Simulation summary

LiNbCoAl [No. 215] by PBEsol → V/N 13.2 A^3/atom
NbPt3 [No. 139] by CHGNet 0.3.0 (machine-learned potential) → V/N 16.0 A^3/atom [measured: NbPt3 (P21/m): volume = 15.35 Å³/atom (diffraction)]
Mg3Nb6O11 [No. 164] by HSE06 → V/N 11.7 A^3/atom [measured: volume = 11.80 Å³/atom (diffraction)]
Ba3PbSn2O9 [P-3m1] by r2SCAN → V/N 14.7 A^3/atom
LaScO2Se [No. 63] by HSE06 → V/N 18.0 A^3/atom
Co3Mo2Al [No. 123] by MACE-MPA-0 (machine-learned potential) → V/N 12.5 A^3/atom
Mg2Hf2Pt4SbAs3 [No. 5], -0.8% biaxial strain in the (001) plane by r2SCAN → V/N 19.4 A^3/atom
Hf2MnRu3 [No. 166] by PBEsol → V/N 15.4 A^3/atom